First-principles data

TM predicts that Cu3Si in Fm-3m has an atomic volume of 11.5 A^3/atom.
HISS gives BaAuP in I$\bar{4}$m2, #119 an atomic volume of 25.6 A^3/atom.
r²SCAN predicts that Hf$_{2}$Nb$_{3}$MoN$_{6}$ in Amm2, #38 has an atomic volume of 10.8 A^3/atom.
EAM (force field) predicts that PdAl2 in Fm-3m has an atomic volume of 18.5 A^3/atom.
r²SCAN+D3(BJ) gives Ba$_{2}$BiSb$_{3}$S$_{8}$ in Cm, #8 an atomic volume of 27.8 A^3/atom.
AM05 predicts that Ca$_{2}$PI in P3m1, #156 has an atomic volume of 32.2 A^3/atom. As measured, Ca2PI (R-3m) has a volume of 29.75 Å³/atom (diffraction).
EAM (force field) predicts that Ti$_{5}$Co$_{6}$Ni in Immm, #71 (at p = 4.5 GPa) has an atomic volume of 13.3 A^3/atom.
EAM (force field) gives Ta$_{2}$Co in I4/mcm, #140 (uniaxial strain ε = -3% along [110]) an atomic volume of 15.6 A^3/atom. Measurements on unstrained Ta2Co (I4/mcm) find a volume of 15.49 Å³/atom (diffraction).
r²SCAN predicts that LaAlO in P4/nmm, #129 (+1% biaxial strain parallel to (001)) has an atomic volume of 22.9 A^3/atom.
PET-OMat-S (machine-learned potential) predicts that WCo$_{2}$ in C2/m, #12 (at p = 12 GPa) has an atomic volume of 11.7 A^3/atom.
GGA-PBEsol gives L10 FeNi in P4/mmm (-2.4% uniaxial strain along [001]) an atomic volume of 10.7 A^3/atom. Experiment gives unstrained FeNi (P4/mmm) a volume of 11.49 Å³/atom (diffraction).
DFT-LDA predicts that PtTa$_{2}$Te$_{6}$ in C2/m, #12 has an atomic volume of 25.0 A^3/atom.
GGA-PBEsol gives Pt$_{7}$AlGe$_{2}$ in I4/mmm, #139 an atomic volume of 15.7 A^3/atom.
GGA-PBEsol gives Cr3W3Ge2 in R32 an atomic volume of 13.4 A^3/atom.
SCAN+rVV10 gives phosphorus in R$\bar{3}$m, #166 an atomic volume of 25.8 A^3/atom. Measurements on P (Cmce) find a volume of 19.03 Å³/atom (293 K, diffraction).
EAM (force field) predicts that MoW6 in C2/m (at 12 GPa) has an atomic volume of 15.3 A^3/atom.